Simulation summary

DFT (r2SCAN) run on C8H6CrS4 (P-1) finished: electron band mass = 1.79 m_e
PBEsol+DMFT run on Mn2Mo3Pt2Ni3 (P4/mmm) finished: largest long-lived d-shell local moment in the paramagnetic state = 3.547 μ_B, max. instantaneous d moment = 3.706 μ_B
MACE-MPA-0 (machine-learned potential) run on lutetium (Lu) (P63/mmc) finished: V/N = 29.1 Å^3/atom; vs measured: volume 29.50 Å³/atom (diffraction)
revTPSS run on Mg6Te5Se (C2/m), +3.6% shear strain between [001] and [010] finished: hole eff. mass (directional harmonic avg.) = 0.326 m_e
OFR2 run on Mn-Ru-Sn compound Mn2RuSn (F-43m), spins parallel finished: N(E) within ~0.4 eV of EF = 0.912 states/eV per atom, spin polarisation in the vicinity of the Fermi level = -27.27 %, largest local magnetic moment (spin contribution) = 3.489 μ_B
rVV10 run on Sn2H7N3O2 (P-1) finished: computed band gap Eg = 2.41 eV
DFT (r2SCAN) run on cesium aluminum telluride (CsAlTe2) (C2/c) finished: compression modulus = 11 GPa
PBEsol+DMFT run on Cu-Ni-Al compound CuNi5Al2 (I4/mmm) finished: largest long-lived d-shell local moment in the paramagnetic state = 0.133 μ_B, max. instantaneous d moment = 1.002 μ_B, QP mass enhancement = 1.511
SevenNet-l3i5 (machine-learned potential) run on BaSrCuP2 (Cmc21) finished: Hill shear modulus = 20.58 GPa, polycrystalline Young's modulus (Hill) = 52.64 GPa, ν_VRH = 0.279, vL (polycrystal) = 3.966 km/s, transverse elastic wave velocity in the polycrystal = 2.197 km/s, Debye temperature (elastic) = 242.0 K
DFT (r2SCAN) run on Ti-Co-Ni-Al compound TiCoNiAl (P42/mmc) finished: N(E) within ~0.4 eV of EF = 0.750 states/eV per atom
AM05 run on Sc3IrCu2Al3 (P-62m) finished: V/N = 16.7 Å^3/atom
PBEsol+D3 run on potassium sodium gold antimonide (K3NaAu2Sb2) (Pm) finished: hole eff. mass (directional harmonic avg.) = 0.893 m_e